Compound & Space group & Case & Method & Remark & Result & experiment \\
\hline
Tl2TeS3 & Pnma & - & r2SCAN+rVV10 & without LO-TO splitting & maximum zone-center phonon frequency (no LO-TO splitting) 370 cm⁻¹ & highest zone-centre phonon 342 cm⁻¹ (far-infrared spectroscopy) \\
PbGa2O4 & Ama2 & temperature: 300 & r²SCAN & - & four-phonon contribution to the total scattering rate of heat-carrying phonons at 300 K (BTE, r2SCAN) 32 %; κ-weighted median phonon MFP (r2SCAN, BTE, 300 K) 3.9 nm & - \\
orthorhombic YNiIn2 & Cmcm & - & r²SCAN & - & volumetric mass density 7.61 g/cc; energy relative to competing phases -27 meV/atom; cohesive energy per atom 3.93 eV/atom; total DOS at the Fermi energy 0.41 per eV per atom & - \\
tetragonal Sc4RuCd5 & P4/m & - & r²SCAN & - & total magnetic moment per atom 0.00 μ_B/atom & - \\
cubic PdCdBi & F-43m & - & GGA-PBEsol & - & ρel-ph (T = 300 K, lowest-resistivity direction) 10.84 micro-ohm cm; ratio of the largest to the smallest principal resistivity 1.00; resistivity of a square wire of width 8 nm at 300 K 23.6 micro-ohm cm & - \\
tetragonal BeNH & P4/nmm & carriers: electrons & a model fitted to full electron-phonon transport (PBEsol, on bands fitted to HSE06's) & - & optimized power factor S²σ for electron doping (directional mean, model calibrated on full matrix elements) 24 μW/(cm K²) & - \\
tetragonal BiAlSCl4 & I-4 & - & r2SCAN+rVV10 & - & volumetric mass density 3.56 g/cc; energy relative to competing phases 6 meV/atom; cohesive energy per atom 3.50 eV/atom & - \\
RuPtIn2Sn2 & R-3m & - & r²SCAN & - & atomic volume 21.6 A^3/atom & - \\
tetragonal ZrO2 & P4_2/nmc & - & r2SCAN+rVV10 & - & atomic volume 11.2 A^3/atom & volume 11.16 Å³/atom (diffraction) \\
double perovskite Sr2ZnTeO6 & I4/m & - & HSE06 & - & theoretical smallest direct gap 3.63 eV; volumetric mass density 6.13 g/cc; energy relative to competing phases 26 meV/atom & Sr2ZnTeO6 (C2/m): band gap 4.14 eV (powder, 298 K, diffuse reflectance) \\
tetragonal LaBiTe2 & P4/mmm & - & r2SCAN+rVV10 & - & formation energy per atom -0.93 eV/atom & - \\
SrPbS2 & R-3m & - & r²SCAN & - & theoretical smallest direct gap 2.18 eV & - \\
rhombohedral Cd3(BO3)2 & R-3c & - & r2SCAN+rVV10 & - & atomic volume 11.1 A^3/atom & Cd3(BO3)2 (Pnnm): volume 11.70 Å³/atom (290 K, diffraction) \\
trigonal SrSn2Cl6 & P3 & - & r2SCAN+rVV10 & - & total magnetic moment per atom 0.00 μ_B/atom & - \\
Zr5Si3O & P63/mcm & - & r²SCAN & - & volumetric mass density 6.10 g/cc; energy relative to competing phases 7 meV/atom; cohesive energy per atom 6.42 eV/atom; total DOS at the Fermi energy 0.45 per eV per atom & - \\
β-Mg3As2 & P-3m1 & - & a calculation of effective masses (r2SCAN on HSE06's structure, without spin-orbit coupling) & - & effective hole mass mh* along the direction of smallest mass 0.13 m0; hole effective mass in the heaviest direction 1.35 m0; energy separation to the next band at the valence band maximum 0.54 eV; closest approach in energy of the next band to the lowest conduction band in the vicinity of the CBM 0.57 eV; minimum splitting between the top two valence bands near the VBM 0.45 eV; larger of mean me* and mean mh* at the r²SCAN level 0.32 m0 & - \\
Li2CdSe2 & P3m1 & - & r2SCAN+rVV10 & - & volumetric mass density 4.50 g/cc; energy relative to competing phases 39 meV/atom; cohesive energy per atom 3.10 eV/atom & - \\
ZrIrH2 & Cmcm & element: H & a learned potential, harmonic, on a structure that the potential relaxed and DFT didn't & - & MLIP-predicted lowest ω_opt(Γ) (< 0 if imaginary) 110 cm⁻¹; highest Γ-point phonon frequency without LO-TO splitting (machine-learning potential) 1816 cm⁻¹; phonon ω_min over cell-doubling q (ML potential, < 0 if imaginary) -72 cm⁻¹; most negative phonon frequency (MLIP, 0 if no imaginary modes) -72 cm⁻¹; highest phonon frequency from a machine-learned interatomic potential 1819 cm⁻¹ & - \\
RbLiSn2P2 & P-3m1 & - & optB88-vdW & - & total magnetic moment per atom 0.00 μ_B/atom & - \\
Cu3VTe3Se & R3m & - & r²SCAN & - & theoretical smallest direct gap 1.08 eV & - \\
CsCaLu(CN2)F4 & Pnma & - & r²SCAN & - & formation energy per atom -2.72 eV/atom & - \\
ScTiN2 & R-3m & - & r²SCAN & - & Allen-Dynes logarithmic average frequency ωln calculated with the r2SCAN functional 41.9 meV; London magnetic penetration depth of the defect-free crystal from r2SCAN 41 nm; intrinsic coherence length ξ0 from r²SCAN 320 nm; relative width of the superconducting gap distribution on the Fermi surface (r2SCAN functional) 49 %; λep⟨(ħω)²⟩ with the r²SCAN functional 1092 meV² & - \\
YPdCu4 & F-43m & - & r²SCAN & - & total magnetic moment per atom 0.00 μ_B/atom & - \\
cubic SnWO4 & P2_13 & - & TASK & - & theoretical bandgap 4.28 eV & band gap 2.6 eV (β, cubic) \\
Sr2Rh4IrB4 & Fmmm & - & r²SCAN & - & atomic volume 14.2 A^3/atom & - \\
rhombohedral MgIn2Se4 & R-3m & - & r²SCAN & - & energy separation to the next band at the valence band maximum 0.28 eV; closest approach in energy of the next band to the lowest conduction band in the vicinity of the CBM 0.92 eV; minimum splitting between the top two valence bands near the VBM 0.00 eV; energy separation between the CBM and the opposite-spin conduction band edge 0.00 eV; depth of the highest opposite-spin valence state below the valence band maximum 0.00 eV; averaged effective mass of the heavier carrier type (electron or hole) 2.53 m0 & - \\
CaPa2N4 & P2/m & - & r²SCAN & - & formation energy per atom -1.61 eV/atom & - \\
Cu2ZrCl6 & R-3 & - & r2SCAN+D4 & - & atomic volume 23.0 A^3/atom & - \\
rhombohedral Cs3Sb2I6Br3 & R3m & - & r2SCAN+rVV10 & - & volumetric mass density 4.65 g/cc; energy relative to competing phases 18 meV/atom; cohesive energy per atom 2.63 eV/atom & - \\
trigonal Pt2Te3 & P-3m1 & - & HSE06 & - & theoretical bandgap 0.00 eV & - \\
monoclinic ZrVO3(PO4) & P2_1/c & - & r²SCAN & - & volumetric mass density 2.53 g/cc; energy relative to competing phases 16 meV/atom; cohesive energy per atom 6.23 eV/atom & - \\
PbIF & P4/nmm & - & HSE06+D3 & - & εs 45.5 & - \\